Simulation summary

Na2Cd3Se2S2 (Cmm2)
functional: LDA
electron band mass: 0.13 m_0

monoclinic Mo3TaSe8 (No. 8), sheet, 2L
functional: r²SCAN+D3(BJ)
mean nearest-neighbour (NN) spacing: 2.532 Å
distance between the outermost atomic planes: 9.764 Å
average layer spacing d_avg: 6.397 Å

tetragonal SnMg2SiN4 (No. 82)
functional: SCAN
directional harmonic mean hole mass ⟨1/mh*⟩⁻¹: 1.091 m_0

rhombohedral Ga3InCd2O8 (No. 166), neutral In self-interstitial (In_i), calculated in a cell of 28 atoms
functional: r2SCAN
computed largest gap near EF: 0.695 eV
computed HOMO-LUMO energy gap ΔEHL: 0.000 eV

orthorhombic WMo2O9 (No. 65)
functional: MACE-MPA-0 (machine-learned potential)
GH: 90.65 GPa
VRH Young's modulus: 227.2 GPa
maximum phonon frequency at Γ (simulation cell): 916.0 cm⁻¹
Poisson's ratio (Hill): 0.253
speed of sound (longitudinal, polycrystalline): 7.711 km s⁻¹
polycrystalline transverse sound velocity: 4.433 km s⁻¹

rhombohedral ScKSTe (No. 160)
functional: PBE
cell volume per atom: 27.7 Å^3/atom

CaIrO3 (Cmcm)
functional: PBE
magnetic moment per atom: 0.13 μB per atom
experiment: saturation moment per atom 0.008 μB (polycrystal, 5 K, SQUID magnetometry)

cubic AlN (aluminum nitride) (No. 225), (110) slab, slab thickness = 21.5 Å
functional: LDA
ionization potential: 4.78 eV
experiment: AlN (P63mc): ionisation energy 9.5 eV (air-exposed epitaxial film, unchanged after sputter and anneal, synchrotron ARUPS)

famatinite-type Cu3AsSe4, Zn replacing Cu (Zn_Cu) (site 1 of 2), 1-in-12 replacement
functional: WC
D(E) averaged from about 0.4 eV below to about 0.4 eV above EF: 0.387 states/eV per atom

HfZrS4 (C2/m), sheet, 4 layers
functional: PBE+D3(BJ)
mean nearest-neighbour (NN) spacing: 2.540 Å
distance between the outermost atomic planes: 20.15 Å
average layer spacing d_avg: 5.742 Å

rutile (titanium dioxide), vanadium replacing Ti, 1-in-8 replacement
functional: AM05
computed largest gap near EF: 1.228 eV
computed HOMO-LUMO energy gap ΔEHL: 0.000 eV
experiment: undoped TiO2 (rutile, P42/mnm): band gap 3.1 eV (bulk)

Sc3InGa2N6 (Cm), neutral Sc vacancy (site 2 of 3), 24-atom cell
functional: PBE+D2
remark: doubtful: the moment doesn't fit the electron count, so bands are partly filled on this k-mesh
M_tot per cell: 1.654 μ_B
maximum atom-resolved spin moment: 0.345 μ_B

monoclinic sodium hydroxide, neutral H self-interstitial (H_i), calculated in a cell of 24 atoms
functional: r2SCAN
remark: doubtful: the moment doesn't fit the electron count, so bands are partly filled on this k-mesh
M_tot per cell: 0.816 μ_B
maximum atom-resolved spin moment: 0.087 μ_B

ThAg2 (P6/mmm), (11-20) surface, 4.8 Å film
functional: r2SCAN
E_vac − EF: 3.83 eV

orthorhombic zinc monoantimonide
functional: PBEsol
a-axis length: 6.151 Å
b-axis length: 7.683 Å
c: 8.058 Å
theoretical density: 6.528 g/cm^3
mean nearest-neighbour (NN) spacing: 2.638 Å
minimum interatomic distance: 2.638 Å
experiment: a = 6.162 Å (orthorhombic ZnSb, single crystal, 9 K, single-crystal XRD, on the paper's own axes), density 6.383 g/cm³

wurtzite indium nitride, (11-20) slab, slab thickness = 3.5 Å
functional: HSE06
ionization potential: 6.07 eV

beta-tin Ge (I41/amd)
functional: PBE
cell volume per atom: 19.4 Å^3/atom
experiment: Ge (Fd-3m): volume 22.64 Å³/atom (298 K, diffraction)

ThCr2Si2-type BaRu2As2 (I4/mmm), (101) surface, 7.9 Å film
functional: r2SCAN
E_vac − EF: 4.17 eV

Hf4CN (Cmmm), (010) surface, 7.6 Å film
functional: PBE
γ_surf: 2.12 J/m^2

Ta2NbN3 (Ima2)
functional: LDA
heat of formation: -1.57 eV/atom

β-gallium(III) oxide, (100) slab, slab thickness = 18.2 Å
functional: HSE06@PBE
ionization potential: 8.40 eV

trigonal WTaC (No. 156), neutral vacant C site (Va_C), 27-atom supercell, elemental reference states
functional: PET-OMAD-S (machine-learned potential)
formation enthalpy: 1.87 eV

indium antimonide-I, (110) slab, slab thickness = 6.9 Å
functional: PET-OMAD-S (machine-learned potential)
γ_surf: 0.43 J/m^2

MgMnGe, (001) film, about 13 Å thick, with Cd for the outermost Mg
functional: LDA
E_vac − EF: 4.38 eV

tetragonal Pt3W (No. 139), Re replacing W (Re_W), doped with 11.1% rhenium
functional: r2SCAN
D(E) averaged from about 0.4 eV below to about 0.4 eV above EF: 0.635 states/eV per atom

monoclinic TiHf2Se6 (No. 12), sheet, 1 layer thick
functional: optB88-vdW
computed VBM–CBM gap: 0.15 eV

tetragonal Cu2ZnSnS4 (CZTS) (No. 121), Bi replacing Sn (Bi_Sn), 1-in-4 replacement
functional: r2SCAN
a-axis length: 5.434 Å
c: 10.90 Å
average distance from the dopant site to its 4 nearest neighbors: 2.631 Å
atomic volume change ΔΩ/Ω0: 1.545 %

orthorhombic Nb8N5 (No. 65)
functional: PBE
a-axis length: 6.129 Å
b-axis length: 8.781 Å
c: 6.162 Å

ZrTiSi2, (100) film, about 10 Å thick (on the ordered crystal's own axes), with Nb for the outermost Zr
functional: PBEsol
computed VBM–CBM gap: 0.00 eV

monoclinic Nb3TaP2N2 (No. 6)
functional: PET-OMat-S (machine-learned potential)
GH: 100.0 GPa
VRH Young's modulus: 258.9 GPa
maximum phonon frequency at Γ (simulation cell): 601.0 cm⁻¹
Poisson's ratio (Hill): 0.294
speed of sound (longitudinal, polycrystalline): 6.433 km s⁻¹
polycrystalline transverse sound velocity: 3.474 km s⁻¹

MnPTe3, sheet
functional: PBE
E_vac − EF: 4.44 eV

Cd5S4Te (R3m), (11-20) surface, 8.4 Å film
functional: LDA
remark: doubtful: it includes the strain energy of another functional's geometry
γ_surf: 0.42 J/m^2